Calculations on BaGe2Br6 (C2/m) with r2SCAN+rVV10 (remark: doubtful) yield a directional harmonic mean hole mass ⟨1/mh*⟩⁻¹ of 1.353 m_e.

With DFT-PBEsol, we obtain for Zr6CN5 (P4/mmm) (remark: without LO-TO splitting) a highest phonon wavenumber at q = 0 (without LO–TO splitting) of 567 cm⁻¹.

Experimentally, unstrained SiS2 (bulk chain structure of edge-sharing tetrahedra, Ibam) has a highest zone-centre phonon of 630 cm⁻¹ (Raman). With r2SCAN+D3(BJ), we obtain for CdI2-type SiS2 (+3% (0001) biaxial strain, out-of-plane dimension fixed) (remark: without LO-TO splitting) a highest phonon wavenumber at q = 0 (without LO–TO splitting) of 545 cm⁻¹.

Experimentally, unstrained ScN (Fm-3m) has a volume of 10.94 Å³/atom (diffraction). With LAK, we obtain for cubic ScN (under biaxial strain of +1.5% in the (110) plane) an atomic volume of 12 Å^3/atom.

With DFT-PBEsol, we obtain for MgCdHgS3 (Imm2) (remark: doubtful) an ε(0) of 11.

Calculations on ordered Ge0.7Si0.3 (R3m) with DFT-PBEsol yield an a of 3.957 angstrom, a c-axis length of 48.39 angstrom, a density of 4.500 g/cm³ and a mean NN distance of 2.405 angstrom.

Calculations on FrCsPb2F6 (Fm-3m) (under biaxial strain of -1.6% in the (111) plane) with B3LYP yield a lowest optical phonon frequency at Γ (imaginary shown as negative) of -59.05 cm⁻¹.

Calculations on Pd2NiIn4 (R-3m) with MACE-MPA-0 (machine-learned potential) yield a second-order elastic constant C44 of 32.92 GPa, a Voigt-Reuss-Hill Poisson ratio ν_VRH of 0.395, a longitudinal wave velocity of the polycrystalline aggregate of 3.324 km s⁻¹, a speed of sound (shear waves, polycrystal) of 1.385 km s⁻¹ and a Debye temperature ΘD from the average sound velocity of 168.9 K.